First-principles data

AsVS2Se2 (P3m1, no. 156) / DFT-LDA / calculated energy band gap: 0.00 eV
α-boric oxide / HSE06@PBE / calculated energy band gap: 8.52 eV; vs lab value: band gap 9.0 eV (α, hexagonal)
calcium difluoride (Fm-3m, no. 225), +6.75% [001]/[110] shear strain / HSEsol / calculated energy band gap: 9.39 eV; vs lab value: unstrained CaF2 (Fm-3m): band gap 12.0 eV (298 K)
AgCrTe2 (P-3m1) / DFT (PBEsol) / calculated energy band gap: 0.00 eV
ordered Sn0.5Si0.5O2 (C2221, no. 20), (001)-plane biaxial strain: -2% / DFT (PBEsol) / calculated energy band gap: 2.99 eV
wurtzite InN (P63mc), -1.5% uniaxial strain along [0001] / HSEsol (remark: doubtful: the step to a band edge, which was taken from another method's bands, may not hold here) / calculated energy band gap: 0.72 eV; vs lab value: unstrained InN (P63mc): band gap 0.69 eV
Ag5FBr4 (I4/mmm, no. 139) / PBE+D3(BJ) (remark: doubtful: so small a gap may close between the k-points) / calculated energy band gap: 0.09 eV
3R-tungsten disulphide (R3m, no. 160), +3.6% [1-100]/[0001] shear strain / GFN1-xTB (tight binding) / calculated energy band gap: 1.81 eV; vs lab value: unstrained WS2 (3R, R3m): optical gap 2.07 eV
iron monosilicide (P213, no. 198), cell parameters taken from RuSi / DFT-LDA / calculated energy band gap: 0.00 eV; vs lab value: unstrained FeSi (cubic B20, P213): band gap 0.07 eV (single crystal, infrared reflectivity)
wurtzite boron nitride, uniaxial strain ∥ [11-20]: -2% / GW (G0W0 from PBE) / calculated energy band gap: 6.53 eV; vs lab value: unstrained BN (phase not stated): band gap 6.4 eV (300 K, indirect)
Li6NBr3 (Fm-3m, no. 225), under 8 GPa pressure / HSE06@PBE / calculated energy band gap: 3.72 eV
WMoRuCo (Pmmm, no. 47) / DFT (PBE) / calculated energy band gap: 0.00 eV
PbGeSi4N8 (Pm, no. 6) / HSEsol / calculated energy band gap: 2.81 eV
FeCoPd2 (F-43m) / DFT (PBE) / calculated energy band gap: 0.00 eV
Zn2AsBr (R3m, no. 160), +2.25% [11-20] uniaxial strain, lateral dimensions fixed / DFT (PBE) / calculated energy band gap: 0.00 eV
wurtzite ZnS (P63mc), started as wurtzite / DFT (PBE) / calculated energy band gap: 2.08 eV; vs lab value: band gap 3.91 eV (2H, 2 K, gap at Gamma)
IrAl3 (P-6m2, no. 187) / r²SCAN+rVV10 / calculated energy band gap: 0.00 eV
alpha-Ga2O3 (R-3c), at 3 GPa / mBJ / calculated energy band gap: 4.67 eV; vs lab value: Ga2O3 (α, corundum, R-3c) at ambient pressure: band gap 5.1 eV
PdPtSe2 (C2/m, no. 12), cell parameters taken from PdPtTe2 / DFT-LDA / calculated energy band gap: 0.00 eV
gallium(II) telluride, two-dimensional crystal / DFT (PBEsol) / calculated energy band gap: 1.54 eV
Mg4S2SeTe (P3m1, no. 156), (0001)-plane biaxial strain: -4.5% / HSE06@PBE / calculated energy band gap: 1.65 eV
anti-K2NiF4-type Ca4Sb2O, (001)-plane biaxial strain: -3% / DFT (PBEsol) / calculated energy band gap: 0.72 eV
AuCNS (P63mc) / GW (G0W0 from PBE) / calculated energy band gap: 1.90 eV
W2MoO9 (P-3m1) / HSE06@PBE / calculated energy band gap: 1.94 eV